{"compound": "ordered Sn0.25Ge0.25Si0.5O2", "space_group": "#6", "method": "SevenNet-0 (machine-learned potential)", "bulk modulus [GPa]": 245}
{"compound": "NiCuS2", "space_group": "#187", "method": "LDA", "density of states within about 0.4 eV of the Fermi level [states/eV per atom]": 0.767, "largest spin moment on one atom [μB]": 0.000}
{"compound": "ordered WS0.5Se1.5", "system": "2D slab, +3% in-plane uniaxial strain perpendicular to the shortest lattice vector, other dimensions fixed", "method": "r2SCAN", "mean distance to the nearest neighbour [Å]": 2.481, "height between the outermost atoms [Å]": 3.345, "shortest distance from S to its first shell of neighbours [Å]": 2.420, "longest distance from S to its first shell of neighbours [Å]": 2.431}
{"compound": "SnTi2Ba3O9", "space_group": "#65", "system": "-2% (001) biaxial strain", "method": "PBE", "remark": "doubtful", "electron effective mass [m_e]": 1.54}
{"compound": "Tl3AsS3", "space_group": "#160", "system": "strained +4.5% in shear between [0001] and [11-20]", "method": "PBE", "electron effective mass [m_e]": 0.33}
{"compound": "Al2PtTa", "space_group": "#139", "method": "PBE", "density [g/cm³]": 11.20, "mean distance to the nearest neighbour [Å]": 2.815, "lattice constant a [Å]": 4.022, "lattice constant c [Å]": 7.878, "mean distance from the Pt site to its 12 nearest neighbours [Å]": 2.825}
{"compound": "PbGe", "space_group": "#186", "system": "at a pressure of 4.5 GPa", "method": "PBEsol", "volume [Å³/atom]": 29.7}
{"compound": "Ti5CN4", "space_group": "#87", "system": "-0.8% (001) biaxial strain", "method": "GFN1-xTB (tight binding)", "energy relative to the unstrained cell [meV/atom]": 1.347, "mean in-plane stress, positive in tension [GPa]": -3.332}
{"compound": "Ga2NP", "space_group": "#164", "system": "at a pressure of 3 GPa", "method": "rVV10", "change in volume [%]": -7.029}
{"compound": "Sr2NbPbO6", "space_group": "P4/mmm", "method": "MACE-MPA-0 (machine-learned potential)", "volume [Å³/atom]": 15.4}
{"compound": "ordered Si0.5Ge2.5N4", "space_group": "#82", "system": "under biaxial strain of +1.5% in the (001) plane, other dimensions fixed", "method": "PBEsol", "mean distance to the nearest neighbour [Å]": 1.829, "shortest distance from Ge to its first shell of neighbours [Å]": 1.857, "longest distance from Ge to its first shell of neighbours [Å]": 1.891}
{"compound": "GaP", "space_group": "R-3m", "system": "+0.75% biaxial strain in the (0001) plane", "method": "PBEsol", "strain normal to the (0001) plane [%]": -0.241}
{"compound": "Al2BN3", "system": "sheet, -2% biaxial strain in its plane", "method": "PET-MAD-S 1.6 (machine-learned potential)", "lowest optical phonon at the zone centre (negative if imaginary) [cm⁻¹]": 101.9}
{"compound": "AlGa2BN4", "space_group": "#156", "system": "at a pressure of 8 GPa", "method": "GW (G₀W₀@PBEsol)", "calculated smallest direct gap [eV]": 4.703}
{"compound": "LaFeAl2O6", "space_group": "Fm-3m", "method": "r2SCAN", "remark": "not the ground state", "formation energy [eV/atom]": -2.73}
{"compound": "SnO2", "space_group": "Fd-3m", "method": "PBEsol", "volume [Å³/atom]": 29.0, "expt.": "SnO2 (P42/mnm): volume = 11.91 Å³/atom (diffraction)"}
{"compound": "PtPI", "system": "2D slab, +2% in-plane biaxial strain", "method": "PBE", "calculated smallest direct gap [eV]": 1.315}
{"compound": "CoMnB2", "space_group": "#119", "method": "PBEsol", "density of states within about 0.2 eV of the Fermi level [states/eV per atom]": 0.622, "spin polarisation near the Fermi level [%]": 35.66, "largest spin moment on one atom [μB]": 1.416}
{"compound": "Fe8NiCo3", "space_group": "#221", "method": "revPBE", "magnetic moment [μB/atom]": 2.27}
{"compound": "GaMo3", "space_group": "#223", "system": "keeping the V3Ga lattice", "method": "PBEsol", "mean distance to the nearest neighbour [Å]": 2.432, "mean distance from the Mo site to its 14 nearest neighbours [Å]": 2.745}
{"compound": "HgPb5Te6", "space_group": "#187", "method": "r2SCAN", "remark": "doubtful: it includes the strain energy of another functional's geometry", "formation energy [eV/atom]": -0.32}
{"compound": "CeSrO3", "space_group": "#156", "system": "-4.5% (0001) biaxial strain", "method": "PBE", "lattice constant a [Å]": 3.688, "lattice constant c [Å]": 6.366, "density [g/cm³]": 6.106, "mean distance to the nearest neighbour [Å]": 2.290, "shortest distance from Ce to its first shell of neighbours [Å]": 2.193, "longest distance from Ce to its first shell of neighbours [Å]": 2.507, "expt.": "unstrained CeSrO3 (orthorhombic perovskite, Pnma): density = 5.81 g/cm³ (298 K, theoretical density from lattice parameters, X-ray diffraction)"}
{"compound": "tetragonal Cu2S", "system": "[110] axis strained uniaxially by +0.5%", "method": "PBEsol", "volume [Å³/atom]": 14.1, "expt.": "unstrained Cu2S (P43212): volume = 15.02 Å³/atom (diffraction)"}
{"compound": "BiSe", "space_group": "#186", "method": "vdW-DF-C09", "remark": "doubtful", "mean Fermi velocity [10⁵ m/s]": 4.300}
{"compound": "ordered In0.5Al0.5BP2", "space_group": "#38", "system": "[001] axis strained uniaxially by -1%", "method": "PBEsol", "remark": "doubtful: the gap is so narrow that the bands may be inverted", "electron effective mass [m_e]": 0.57}
{"compound": "ordered Bi2Se0.75S0.25", "space_group": "#156", "method": "r2SCAN", "remark": "doubtful: it includes the strain energy of another functional's geometry", "formation energy [eV/atom]": -0.17}
{"compound": "Sn2LaKO6", "space_group": "#123", "system": "[001] axis strained uniaxially by +3%", "method": "SevenNet-l3i5+D3(BJ) (machine-learned potential)", "volume [Å³/atom]": 13.8}
{"compound": "pyrite-type MgO2", "system": "+1% (110) biaxial strain", "method": "LDA", "remark": "without LO-TO splitting", "highest zone-center phonon [cm-1]": 922}
{"compound": "CuNaO", "space_group": "#123", "method": "rSCAN", "remark": "doubtful: it includes the strain energy of another functional's geometry", "formation energy [eV/atom]": -0.97}
{"compound": "Al2Pt3Co3", "space_group": "#69", "system": "collinear AFM, moments changing sign from one (001) plane to the next", "method": "PBEsol", "density [g/cm³]": 13.18, "mean distance to the nearest neighbour [Å]": 2.589}
{"compound": "Co4N", "space_group": "#221", "system": "[111] axis strained uniaxially by +2.4%", "method": "PBEsol", "lattice constant a [Å]": 3.680, "density [g/cm³]": 8.330, "mean distance to the nearest neighbour [Å]": 1.987, "shortest distance from N to its first shell of neighbours [Å]": 1.840, "longest distance from N to its first shell of neighbours [Å]": 1.840, "mean transverse strain [%]": -0.800, "expt.": "unstrained Co4N (Pm-3m): a = 3.738 Å"}
{"compound": "SnSi11", "space_group": "P3m1", "method": "MACE-MPA-0 (machine-learned potential)", "lowest optical phonon at the zone centre (negative if imaginary) [cm⁻¹]": 50.08}